* V2Cu3Ga8 [I-43d]: r2SCAN meta-GGA formation energy -0.22 eV/atom
* BiSBr [Pnma, no. 62]: r2SCAN+D4 formation energy -0.64 eV/atom; vs lab value: formation enthalpy -168 kJ/mol, or -0.581 eV per atom (give or take 0.02, at 298 K, from decomposition pressures)
* Nd2Ti3O9 [C2/m, no. 12]: r2SCAN meta-GGA formation energy -3.53 eV/atom
* NaZr2NbN4 [Cmmm, no. 65]: r2SCAN meta-GGA formation energy -1.49 eV/atom
* Ni5PdGaTe2 [I4mm, no. 107]: r2SCAN meta-GGA formation energy -0.23 eV/atom
* PbCO3 [R3m, no. 160]: r2SCAN meta-GGA formation energy -1.48 eV/atom; vs lab value: PbCO3 (orthorhombic, Pnma): formation enthalpy -699.1 kJ/mol (298 K)
* TiGeTe [P4/nmm, no. 129]: optB86b-vdW formation energy -0.60 eV/atom
* Sc2Zr3S7 [C2/m]: r2SCAN meta-GGA formation energy -1.97 eV/atom
* ZrVAs [I4/mmm]: r2SCAN meta-GGA formation energy -0.98 eV/atom
* Na2PdCuH6 [Fm-3m]: r2SCAN meta-GGA formation energy -0.20 eV/atom
* Au4Hg2Pb [R-3m, no. 166]: r2SCAN meta-GGA formation energy 0.02 eV/atom
* HfBeZn [P63/mmc]: r2SCAN meta-GGA formation energy -0.22 eV/atom
* LaIn2I5 [Imm2]: r2SCAN+rVV10 formation energy -1.11 eV/atom
* Bi8GaB23S48 [P1, no. 1]: r2SCAN+rVV10 formation energy -0.45 eV/atom
* PdP8 [C2/m, no. 12]: r2SCAN+rVV10 formation energy -0.09 eV/atom
* KTlTe3 [P1]: r2SCAN meta-GGA formation energy -0.52 eV/atom
* KSnCl3 [P-31m, no. 162]: r2SCAN+rVV10 formation energy -1.55 eV/atom
* CsNb2HO5 [C2, no. 5], spin polarization neglected: r2SCAN meta-GGA formation energy -2.41 eV/atom
* NaCuO [Cmme, no. 67]: HSE06 hybrid DFT formation energy -0.97 eV/atom
* monoclinic NaSbS2 [C2/c]: HSE06 hybrid DFT formation energy -0.74 eV/atom
* CuCoMn2O6 [P1, no. 1]: r2SCAN+U formation energy -1.54 eV/atom
* YIO4 [Pc, no. 7]: HSE06 hybrid DFT formation energy -1.66 eV/atom
* SrPdBi [Pnma, no. 62]: r2SCAN meta-GGA formation energy -0.83 eV/atom
* In13N3 [R3m, no. 160]: r2SCAN+rVV10 formation energy -0.01 eV/atom